Simulation summary

## Sr$_3$GeO (Imma, No. 74)
HISS results
volume: 25.5 Å³/atom
measured: Sr3GeO (Pnma): volume = 25.73 Å³/atom (diffraction)

## TeSe2 (C2), at 2 GPa
optB88-vdW results
volume: 26.7 Å³/atom